Computed values

anti-NiAs-type niobium nitride, initial space group P63/mmc, form 2 | r²SCAN (remark: doubtful: it includes the strain energy of another functional's geometry) | energy per atom referenced to form 1 in space group P63/mmc -221.6 meV/atom
Fe6PtNi (P4/mmm), +1.5% [110] uniaxial strain | PET-OMat-S (machine-learned potential) (remark: doubtful: it relaxed to a cell whose proportions differ from the given one's by over 8%) | strain energy 0.576 meV/atom | uniaxial stress (+ tensile, − compressive) 0.812 GPa
YSc2N3 (Immm), -0.5% [100] uniaxial strain | GGA-PBEsol | lattice constant a 3.230 Å | b-axis lattice constant 4.630 Å | c-axis length 9.775 Å | ρ 5.016 g/cc | average nearest-neighbor distance 2.249 Å | distance from scandium to the closest atom in its first coordination shell 2.219 Å
Fe7W (Im-3m) | LDA | electronic density of states near the Fermi level (within about 0.2 eV) 0.651 states/eV per atom | degree of spin polarisation around E_F 3.93 % | largest local spin magnetic moment μ_spin 2.305 μ_B
Zn4SnS6 (Cc) | MACE-MPA-0 (machine-learned potential) | softest optical mode frequency at q = 0 (negative if unstable) 36.80 cm^-1
YScPb (I4/mmm), -2.25% (001) biaxial strain, out-of-plane dimension fixed | PET-OMAD-S (machine-learned potential) | strain energy 11.74 meV/atom | ⟨σ_∥⟩ (tension positive) -3.325 GPa
PtCo3SnS2 (R-3m) | GGA-PBEsol | largest local spin magnetic moment μ_spin 0.771 μ_B
La2Ag3Au3Al4 (Amm2) | MACE-MPA-0 (machine-learned potential) | bulk modulus K 88 GPa
NdTaO4 (P2/c), +2% biaxial strain in the (010) plane | GGA-PBEsol | average volume per atom 13.1 A^3/atom; vs measured: unstrained NdTaO4 (C2/c): volume 13.12 Å³/atom (diffraction)
CsCdCl3 (cesium cadmium chloride) (R3m), in the CsGeCl3 lattice | HSE06@PBE | theoretical bandgap energy 3.05 eV; vs measured: unstrained CsCdCl3 (P63/mmc): optical gap 4.75 eV (optical absorption)
Zn4GeSiO8 (I-4) | GGA-PBEsol | lattice constant a 7.085 Å | c-axis length 6.541 Å | ρ 4.958 g/cc | average nearest-neighbor distance 1.778 Å | distance from germanium to the closest atom in its first coordination shell 1.762 Å | first-shell Ge bond distance (max.) 1.762 Å
CuF2 (copper(II) fluoride), 2D sheet, biaxial strain ε_∥ = -1.2% | PBEsol+U | directionally averaged hole effective mass (harmonic mean) 2.022 mₑ | largest local spin magnetic moment μ_spin 0.790 μ_B
Ca4ZrCr3O12 (Cmmm) | PBE+U | largest local spin magnetic moment μ_spin 2.060 μ_B
B1 chromium nitride | PW91 (remark: not the ground state) | electronic density of states near the Fermi level (within about 0.2 eV) 1.219 states/eV per atom | average Fermi velocity 2.316 10⁵ m/s | degree of spin polarisation around E_F 63.36 % | largest local spin magnetic moment μ_spin 1.974 μ_B; vs measured: ordered moment 2.4 μB (for Cr, in the orthorhombic phase below the Néel point, by neutron diffraction)
Li4AgFeO4 (Aea2) | r²SCAN | magnetic moment per atom 0.50 Bohr magnetons per atom
Li12Au4SO11 (Amm2), +1.5% uniaxial strain along [010], other dimensions held | PBE0@PBE | theoretical smallest valence-to-conduction band gap at the same k-point 3.677 eV